Cu5Zn4Ga (space group P4/nmm) by DFT-r2SCAN => formation energy -0.11 eV/atom
tetragonal ThPa₃Co₄Sn₄ (space group I-42m) by DFT-PBEsol => formation energy -0.44 eV/atom
cubic PtAsS (space group P2₁3) by DFT-r2SCAN => formation energy -0.45 eV/atom
tetragonal Rb₂AgAuH₆ (space group I4/mmm) by DFT-r2SCAN => formation energy -0.17 eV/atom
hexagonal LiSrP (space group P-6m2) by r²SCAN+rVV10 => formation energy -1.07 eV/atom
rhombohedral Li₃Al₂ (space group R-3m) by r²SCAN+rVV10 => formation energy -0.19 eV/atom
tetragonal Cs₂TlH₂ (space group P4/nmm) by DFT-r2SCAN => formation energy -0.14 eV/atom
monoclinic WOBrCl (space group C2/m) by r²SCAN+rVV10 => formation energy -1.35 eV/atom
BaPd5 (space group P6/mmm) by DFT-r2SCAN => formation energy -0.36 eV/atom
cubic GaAl₃ (space group Pm-3m) by DFT-r2SCAN => formation energy 0.06 eV/atom
orthorhombic RaAu (space group Cmcm) by DFT-r2SCAN => formation energy -0.70 eV/atom
AuCl (space group I41/amd) by vdW-DF-cx => formation energy -0.22 eV/atom [experiment: formation enthalpy = -35 kJ/mol (298 K, thermochemical tables)]
triclinic NaSi₂BO₆ (space group P1) by DFT-r2SCAN => formation energy -2.76 eV/atom
ε-TiO by DFT-r2SCAN => formation energy -2.80 eV/atom [experiment: TiO (phase not stated): formation enthalpy = -518.4 kJ/mol (298 K)]
KNaSn2O3 (space group R32) by DFT-r2SCAN => formation energy -1.57 eV/atom
orthorhombic Li₂B₂O₅ (space group P2₁2₁2) by r²SCAN+rVV10 => formation energy -2.08 eV/atom
cubic MoTc (space group Pm-3m) by DFT-r2SCAN => formation energy 0.07 eV/atom
hexagonal Sc₃Ir₃SnP₂ (space group P-6m2) by DFT-r2SCAN => formation energy -0.90 eV/atom
orthorhombic HfTiN (space group Cmmm) by DFT-PBE => formation energy -1.25 eV/atom
rhombohedral InAsF₆ (space group R-3) by r²SCAN+rVV10 => formation energy -2.29 eV/atom
rhombohedral K₂AgBiCl₆ (space group R3) by r²SCAN+rVV10 => formation energy -1.56 eV/atom
rhombohedral YScSe₂ (space group R-3m) by DFT-r2SCAN => formation energy -1.90 eV/atom
orthorhombic Pt₃Ga₂Al₃Si (space group Imm2) by DFT-PBEsol => formation energy -0.73 eV/atom
orthorhombic TiMoB₄ (space group Cmcm) by DFT-r2SCAN => formation energy -0.73 eV/atom
tetragonal Rh₄Zn₂TlSn (space group P4/mmm) by DFT-r2SCAN => formation energy -0.37 eV/atom
SrAcAlO4 (space group I4mm) by DFT-r2SCAN => formation energy -3.41 eV/atom
rhombohedral SiS₂ (space group R3) by DFT-r2SCAN => formation energy -0.72 eV/atom [experiment: SiS2 (Ibam): formation enthalpy = -250 kJ/mol (298 K, thermochemical tables)]
PbPdF8 (space group P-1) by r²SCAN+rVV10 => formation energy -1.73 eV/atom
triclinic LiInI (space group P-1) by DFT-r2SCAN => formation energy -0.84 eV/atom
RuBe2Al (space group Fm-3m) by DFT-PBEsol => formation energy -0.21 eV/atom
orthorhombic ScPO₄ (space group Cmcm) by DFT-r2SCAN => formation energy -3.10 eV/atom
trigonal Mg₂Ga₂N (space group P-3m1) by r²SCAN+rVV10 => formation energy -0.44 eV/atom